an extra Cl atom in amorphous WN (in one cell, at the most stable site, with nearby atoms W 2.40, W 2.40, N 2.52, N 2.68, W 3.05 Å away, without zero-point energy) was studied in RPBE on rescaled r2SCAN geometries (remark: not checked against measurements; the glass itself settled at a site, which makes this unsure; a most stable site has a host atom moved to another place, and a lower one may have been missed; a learned potential made the glass), where its solution energy E_sol at the lowest-energy site (per atom, referenced to Cl2 gas) equals 0.62 eV. Ta (Im-3m) (under equibiaxial tensile strain in the (110) plane, relaxed along the normal) was studied in DFT-r2SCAN, where its Ta–Ta bond length (most elongated bond, biaxial strain ε = 0%) equals 3.303 Å, its Ta–Ta bond length (most elongated bond, biaxial strain ε = 0.8%) equals 3.329 Å, its Ta–Ta bond length (most elongated bond, biaxial strain ε = 2%) equals 3.369 Å, its Ta–Ta bond length (most elongated bond, biaxial strain ε = 4%) equals 3.435 Å and its Ta–Ta bond length (most elongated bond, biaxial strain ε = 6%) equals 3.501 Å. Within PBEsol ΔSCF on r2SCAN+rVV10 geometries, an O atom (in MoO2; bonded to Mo, and to 2 Al of the surface; one of 2 alike) of the adsorbed product of the step MoO2Cl* → MoO2* + Cl* (earlier: MoO2Cl2 dissociates at its bond to Cl) on bare Al(111) surface (surface coverage 0.91 nm⁻²) (remark: its lab check passed, but had no case like this; the product may have lower forms) is found to have an E_B(O 1s) (E_F = 0, calibrated to one experimental line) of 530.35 eV. Within DFT-r2SCAN, an O atom (bonded to 3 Ga; 2.89 Å from the defect) (the lower in coupling of 2 such) at an O vacancy (charge 0; the missing O was bonded to 4 Ga; nearest metals Ga at 1.4 Å, Ga at 2.0 Å, Ga at 2.1 Å, Ga at 2.2 Å and Ga at 3.4 Å) in glassy Ga2O3 (remark: such values missed their lab check; a learned potential made the glass) is found to have a NQCC C_Q for ¹⁷O of 4.18 MHz and an electric field gradient asymmetry parameter of 0.50. An In atom (with a share of the trapped electrons; neighbours O at 2.19, 2.45 and 2.45 Å; nearest metal Ga at 2.81 Å; 2.55 Å from the defect) at an O vacancy holding one H (charge -1; as H on metal; the missing O was bonded to 1 Ga and 2 Zn; nearest metals Ga at 1.8 Å, Zn at 2.1 Å, In at 2.5 Å, Zn at 3.0 Å and Zn at 3.4 Å) in glassy InGaZnO4 was studied in DFT-r2SCAN (remark: such values missed their lab check, which had only other elements; a learned potential made the glass; metals trap two of the electrons, and in HSE06 such forms are almost never as stable as charge +1; includes a lasting rearrangement of the glass), where its quadrupole coupling constant C_Q of ¹¹⁵In equals -384 MHz and its electric field gradient asymmetry parameter equals 0.21. the Cl-doped (11-21)[1-100] symmetric tilt grain boundary in hcp Ru (Ru-site substitution, solute areal density 4.77 nm⁻²) was studied in DFT-r2SCAN (remark: the solute changed the boundary's structure), where its minimum Cl-Ru distance equals 2.28 Å, its Bader charge of the Cl solute equals -0.50 e and its expansion normal to the boundary relative to the clean boundary equals 0.04 Å. an O vacancy with added F near the interface of amorphous HfO2 on amorphous InGaZn4O7 (0.1 Å into the amorphous InGaZn4O7 from interface 2) was studied in DFT-HSE06 (remark: one site in one model; shallow levels aren't counted), where its stable charge state across the a-InGaZn4O7 band gap equals 1 e. the gas-phase reaction Ta(NtBu)(NEt2)3 + H2 → Ta(NtBu)H(NEt2)2 + HNEt2 was studied in ωB97M(2)//PBE0-D3(BJ) (remark: not checked against measurements), where its ΔrH(298 K) equals 81.1 kJ/mol. a 2-atom copper cluster adsorbed on the (2×1)-reconstructed Si(100) surface passivated by one OH and one H per dimer, with all OH aligned on one side of the row (most stable 3D or vertical isomer) was studied in r2SCAN+rVV10 (remark: an atom lies within the surface), where its shortest Cu-Cu distance in the cluster equals 2.29 Å, its distance to the nearest surface H atom equals 1.75 Å, its cluster charge by Bader (QTAIM) partitioning equals -0.15 e, its cluster-projected net spin moment, Hirshfeld scheme equals 0.0 μB and its cluster adhesion energy referenced to the unrelaxed gas-phase cluster in its supported shape (positive means bound) equals 2.66 eV. Within DFT-r2SCAN, the 180° polarization domain wall on (11-20) in wurtzite-structure ZnSe (armchair-type inversion domain boundary (IDB)) (remark: not checked against measurements) is found to have a domain wall energy of 159.3 mJ/m², a domain-wall migration barrier per unit area of 123.8 mJ/m² and a polarization difference across the domain wall of 115.3 μC/cm². Within DFT-PBEsol, Mo-site Zr impurity at the edge dislocation (b = 1/2⟨111⟩) in Mo (Im-3m) (b = 1/2⟨111⟩, ξ ∥ ⟨112⟩, (110) glide plane, defect repeated periodically every 7.7 Å along the line) is found to have a Zr nearest-neighbour distance at the dislocation core of 2.77 Å, a Loewdin partial charge of the zirconium atom at the dislocation core of 0.00 e, a distance of the lowest-energy site from the dislocation core centre of 1.7 Å and an excess Voronoi volume of the lowest-energy site, evaluated in the undecorated dislocation core of 15.5 %. The reaction H2Se(g) → SeH* + H* (dissociative adsorption) at two bonded surface atoms (bare Ge and bare Ge) on Ge(110) surface with all other surface sites capped by H (1.36 nm² surface cell) was studied in r2SCAN+rVV10 (remark: this method missed its lab check on barriers), where its activation barrier from the adsorbed state equals 0.21 eV, its ΔE‡ measured from the infinitely separated reactants equals -0.52 eV and its reverse reaction barrier equals 1.53 eV. Within r2SCAN+rVV10, a single Ta adatom on hydroxylated α-Al2O3(0001), with 15.3 bridging OH per nm² (unreacted with the surface) (remark: this method missed its lab check; rests on an intact structure that is metastable against reacting with the surface) is found to have an adsorption energy relative to the isolated gas-phase atom (positive = exothermic) of 1.50 eV. In experiments on YIrSi (Pnma), a = 6.788, b = 4.183, c = 7.464 Å (Guinier powder X-ray diffraction, on the paper's own axes). Within DFT-r2SCAN, YIrSi (Pnma) (short axis b, intermediate axis a, long axis c) is found to have a length of lattice vector a of 6.855 Å, a lattice parameter b of 4.221 Å and a unit-cell edge length c of 7.427 Å. A Zn atom (bonded to 4 O at 1.87 to 2.07 Å) in amorphous Ga-Zn oxide (Ga:Zn = 1:1) (defect-free, quenched sample 2) was studied in DFT-r2SCAN (remark: such values missed their lab check; a learned potential made the glass), where its ⁶⁷Zn C_Q equals -22.9 MHz and its electric field gradient asymmetry parameter equals 0.67. Within DFT-PBEsol, wurtzite Al0.75Sc0.25N with 8.33% Zn and 8.33% Hf on the cation sublattice (σ = 0, single SQS configuration, Al28Sc12Hf4Zn4N48) (remark: the same calculation in r2SCAN+rVV10 missed its lab check) is found to have a thickness-mode electromechanical coupling coefficient kt² of 24.0 %. Within transition-state theory with Eckart tunneling on ωB97M-V//ωB97X-D3(BJ) (ωB97X-V for some structures), WF6 + HCOOH → W(HCOO)F5 + HF (gas-phase protonolysis) (remark: this method missed its lab check on rates) is found to have a log10(k_∞/cm³ molecule⁻¹ s⁻¹) at 100 °C of -22.9, a log10(k_∞/cm³ molecule⁻¹ s⁻¹) at 200 °C of -21.0, a log10(k_∞/cm³ molecule⁻¹ s⁻¹) at 300 °C of -19.7 and a log10(k_∞/cm³ molecule⁻¹ s⁻¹) at 400 °C of -18.8. The reaction N-H* + SiH3(NSi2H6) → N-SiH2(NSi2H6)* + H2 (first ligand exchange) on β-Si3N4(0001) with mixed NH2 (6.0 per nm²) and NH (6.0 per nm²) termination (1.50 nm² surface cell) was studied in r2SCAN+rVV10, where its ΔE_ZPE of the intrinsic activation barrier (adsorbed state → TS) equals -0.11 eV, its zero-point vibrational energy (ZPVE) correction to the TS energy, relative to the separated reactants equals -0.07 eV, its ΔZPE_ads before reaction equals 0.04 eV and its zero-point vibrational energy (ZPVE) correction to the reaction energy between separated reactants and separated products equals -0.18 eV. Within PBE0-D3(BJ), gaseous ReI5 is found to have an E(BS singlet) − E(triplet) of 27.7 kJ/mol. the gas-phase dissociative electron attachment e⁻ + WOCl4(NHMe2) → WCl4(NHMe2)⁻ + O was studied in PBE0-D3(BJ)//ωB97X-D3(BJ) (remark: not checked against measurements), where its E_th (thermochemical, 0 K) equals 3.62 eV. Within LAK + Boltzmann transport with a constant mean free path, LaAu2Si2 (I4/mmm) (structure optimized with r2SCAN) (remark: not checked against measurements) is found to have a transverse Lorentz-force magnetoresistance Δρ/ρ (mean over three axes, B × MFP = 100 T nm) of 0.55 %, a transverse Lorentz-force magnetoresistance Δρ/ρ (mean over three axes, B × MFP = 1000 T nm) of 23 %, an orbital LMR at B × MFP = 100 T nm (mean of three axes) of 0.46 % and an orbital LMR at B × MFP = 1000 T nm (mean of three axes) of 21 %. HCl/α-cristobalite SiO2(101) with 4.9 Si–H nm⁻² (not dissociated, surface concentration 0.61E14 cm-2) was studied in r2SCAN+rVV10 (remark: not checked against measurements), where its adsorption energy (negative if bound) equals -0.26 eV. Within r2SCAN+rVV10, the reaction B-N + H2 → B-H + H-N of one molecule with one B-N bond in threefold-coordinated (sp²) amorphous BN (local geometry of one site picked for low-energy transition and final states: 1.51 Å bond from the attacked B (3 N ligands) to the leaving N (bound to 3 B, angles to the bond 105° and 135°)) (remark: this method missed its lab check on reaction energies; the glass is a bond-switching model) is found to have a net reaction energy E_rxn (reference: molecule in vacuum and empty glass matrix, negative values favorable) of -2.57 eV. Silver replacing aluminum in CuAu-I GaAlAs2 (ordered alloy) was studied in DFT-HSE06, where its zero-phonon line (ZPL) for electron capture at q = -1 equals 1.01 eV, its reorganization energy for electron capture by the q = -1 defect equals 0.13 eV, its average vibrational quantum for electron capture by a centre of charge -1 equals 33 meV, its Huang–Rhys factor (lower bound) for electron capture in the -1 charge state equals 3.9, its classical energy barrier to non-radiative electron capture by the defect in charge state -1 equals 1.48 eV and its E_em (radiative e⁻ capture, initial charge -1) equals 0.88 eV. A complex of hydrogen at an interstitial site and an oxygen interstitial in c-In2O3 (charge +1, C1 symmetry, local vibrational mode: the 3rd highest of 4, a bend or wag of H across its bond to O) was studied in DFT-r2SCAN, where its harmonic wavenumber equals 1016 1/cm, its harmonic wavenumber for a supercell of 80 lattice sites with single-k-point sampling equals 1011 1/cm and its harmonic wavenumber with deuterium substituted for the hydrogen atom of the defect equals 741 1/cm. Within r2SCAN+rVV10, a shorted capacitor of wurtzite Al0.67Sc0.33N (0001) between N-ended ZrN(111) electrodes (8 cation planes thick, ordered alloy with zigzag chains of the rarer cation, rock-salt ZrN strained to fit the film, abrupt single-domain model) (remark: not checked against measurements; an electrode reconstructed) is found to have an electric field across the film thickness (negative when opposing the polarisation) of -4.6 MV/cm. Within harmonic transition-state theory on r2SCAN+rVV10//rev-vdW-DF2, decomposition of adsorbed CH3C(O)2CHC(CH3)O to adsorbed CH3C(CH)O and adsorbed CH3C(O)O on the Ir(111) surface (remark: the same calculation in rev-vdW-DF2 missed its lab check on barriers) is found to have a log10(k_1/s⁻¹), forward step, T = 200 °C of 11.5, a log10(k_1/s⁻¹), forward step, T = 300 °C of 11.8, a log10(k_1/s⁻¹), forward step, T = 400 °C of 12.0 and a common logarithm of the rate constant of the back reaction in s⁻¹ per site, at 300 °C and unit coverages of -1.6. Sn_S in free-standing monolayer 2H-WS2 was studied in r2SCAN+rVV10 (remark: such values missed their lab check), where its (+/0) charge transition level above the VBM equals 0.17 eV, its donor ionization energy (+/0) equals 1.80 eV, its ε(+1/0) vs. vacuum equals -5.78 eV, its acceptor ionization energy (0/−) equals 1.38 eV, its (0/−) charge transition level below the CBM equals 0.59 eV and its ε(0/-1) vs. vacuum equals -4.57 eV. a shorted capacitor of polar (Pca21) Hf0.5Zr0.5O2 (001) between Ti-ended TiN(111) electrodes (8 cation planes thick, ordered alloy, rock-salt TiN strained to fit the film, abrupt single-domain model, polarization counted from cubic fluorite, with Ti in place of all the outermost cations at its top interface, polarized toward the top interface) was studied in RPBE on r2SCAN+rVV10 geometries (remark: the same calculation in HSE06 missed its lab check; sensitive to spin; the film became distorted at an interface), where its electron barrier height for polarization directed away from the interface equals 0.79 eV, its electron Schottky barrier height with polarization pointing toward the interface equals 0.57 eV, its p-type Schottky barrier with polarisation pointing away from the interface equals 3.36 eV and its hole injection barrier at the electrode to which the polarization points equals 3.58 eV. the isolated neutral S–I diatomic system (vs. E_cm, classical scattering on the repulsive part of V(r), lowest state found) was studied in scalar-relativistic LDA (remark: not checked against measurements), where its σ_MT(E = 100 eV) equals 4.54 Å², its σ_MT(E = 300 eV) equals 2.69 Å², its σ_MT(E = 1000 eV) equals 1.35 Å² and its σ_MT(E = 3000 eV) equals 0.647 Å². Within PBEsol on r2SCAN+rVV10 geometries, the 7-cation-layer brookite TiO2(010) slab in vacuum (indexed with a = 9.2 Å, b = 5.4 Å, c = 5.1 Å, no adsorbates) (remark: not checked against measurements) is found to have a surface energy per unit area (mean of both faces) of 0.95 J/m2 and an absolute electrostatic potential energy difference between the vacuum regions on either side of the slab of 0.01 eV. Within r2SCAN+rVV10, SiH4 adsorbed on the clean Pt(111) surface (coverage 0.94 per nm², reacted: split into SiH (on Pt) and 3 × H (on Pt), 3 Si-H bonds opened) (remark: this method missed its lab check) is found to have an energy change on reactive adsorption of the gas-phase molecule (negative if exothermic) of -3.85 eV.